DFT-r2SCAN run on Na in P63/mmc finished: cell volume per atom = 37.7 Å³/atom; vs experiment: volume = 37.81 Å³/atom (5 K, diffraction)
DFT-HSE06 run on Mg₂CuInSe₄ in I4̄2m, in the Mg₂CuGaSe₄ lattice finished: calculated electronic band gap = 2.05 eV
optB86b-vdW run on BiSbS2Te in P2/m (remark: doubtful: the cell and its end members may not have kept one structure) finished: E_mix (ref. Bi₂S₂Te and Sb₂S₂Te, both R3̄m) = 0.308 meV atom⁻¹
DFT-r2SCAN run on TiMnGa in I4mm finished: bulk modulus K = 170 GPa
HSE06+D3(BJ) run on In₃GaSe₃S in Cm, under 4 GPa finished: min. optical phonon freq. at Γ (imag. as negative) = 45.25 cm-1
DFT-HSE06 run on TiPdPtTe₃Se₃ in R3 finished: calculated electronic band gap = 0.48 eV
r2SCAN+rVV10 run on TiPdGe in P6̄2m finished: cell volume per atom = 15.4 Å³/atom; vs experiment: volume = 15.52 Å³/atom (293 K, diffraction)
TM run on CrMo₃Ru₂ in R3̄m, biaxial ε∥ = -2.4%, (112̄0) plane finished: cell volume per atom = 14.2 Å³/atom
v2-sregTM run on CsRbCa₂Sb₂ in P4mm (remark: doubtful) finished: harmonic average of the effective mass of holes over crystal directions = 2.699 m_e
DFT-PBEsol run on SrBiPO₆ in P312 finished: ε(0) = 12.5
DFT-PBEsol run on cubic BAs in F-43m, +0.8% uniaxial strain along [110] finished: cell volume per atom = 13.6 Å³/atom; vs experiment: unstrained BAs (F-43m): volume = 13.63 Å³/atom (diffraction)
DFT (LDA) run on BaMn₂NAs in I4mm finished: N(E) within ~0.2 eV of EF = 0.624 states/eV per atom, near-EF spin polarization = -23.71 %, highest spin moment of any atom = 1.207 μB
OFR2 run on HfSn₂GeO₈ in C2/m finished: harmonic average of the effective mass of holes over crystal directions = 1.629 m_e
rVV10 run on Al₂S₂IBr in Cm, under +3.6% shear between [010] and [100] finished: total energy per atom referenced to zero strain = 0.976 meV atom⁻¹, σ_shear = 0.310 GPa
r2SCAN+D3(BJ) run on LiCa₂SbO in P4/mmm finished: harmonic average of the effective mass of holes over crystal directions = 0.137 m_e
PET-OMat-S+D3(BJ) (machine-learned potential) run on NaCaBi in F-43m finished: min. optical phonon freq. at Γ (imag. as negative) = 142.2 cm-1